{"formula": "AgAl", "sg": "I41/amd, No. 141", "experimental value": "AgAl (R-3m): volume = 17.18 Å³/atom (diffraction)", "xc": "DFT-LDA", "volume [Å³/atom]": 15.8}